First-principles data

hexagonal close-packed platinum by PBE → V/N 15.8 A^3/atom [observed: Pt (Fm-3m): volume = 15.09 Å³/atom (diffraction)]
Ti<sub>2</sub>Hf<sub>2</sub>CN in I-4m2, 1/1 superlattice by PBEsol → V/N 14.2 A^3/atom
EuTl2 in P63/mmc by PET-OMat-S (machine-learned potential) → V/N 31.1 A^3/atom [observed: volume = 29.14 Å³/atom (diffraction)]
HfTiSe2Te2 in P3m1 by PBE+D3(BJ) → V/N 24.7 A^3/atom